HSE06 predicts that CaCuO2 in P21/m has a cell volume per atom of 13 Å3/atom.

MACE-MPA-0 (machine-learned potential) predicts that HfTi3CN2 in P1 (-2.4% uniaxial strain along [100]) has a cell volume per atom of 12 Å3/atom.

revTPSS gives MgSc2Fe in P4/mmm (+2% biaxial strain in the (001) plane) a cell volume per atom of 19 Å3/atom.

rVV10 predicts that C6H4S4 in P21/c has a cell volume per atom of 14 Å3/atom. Measurements on it find a volume of 13.96 Å³/atom (150 K, diffraction).

PBEsol predicts that Cs4ZnCdSb2H2 in Pm (-0.5% uniaxial strain along [001]) has a cell volume per atom of 36 Å3/atom.

PET-MAD-S 1.6 (machine-learned potential) predicts that CaIn2Pb in P4/mmm has a cell volume per atom of 27 Å3/atom.

rVV10 gives CaH2S2 in P-3m1 a cell volume per atom of 19 Å3/atom.

PBEsol gives TiRuAs2O8 in Amm2 a cell volume per atom of 12 Å3/atom.

r²SCAN predicts that MgTiGe2O7 in C2 has a cell volume per atom of 12 Å3/atom.

SOGGA gives Cd3STe2 in Imm2 (-2% biaxial strain in the (001) plane) a cell volume per atom of 30 Å3/atom.

r2SCAN+D4 gives AgAu3Al4O8 in R-3m a cell volume per atom of 11 Å3/atom.

SevenNet-0+D3(BJ) (machine-learned potential) predicts that Cs2KYBr6 in I4/mmm has a cell volume per atom of 40 Å3/atom.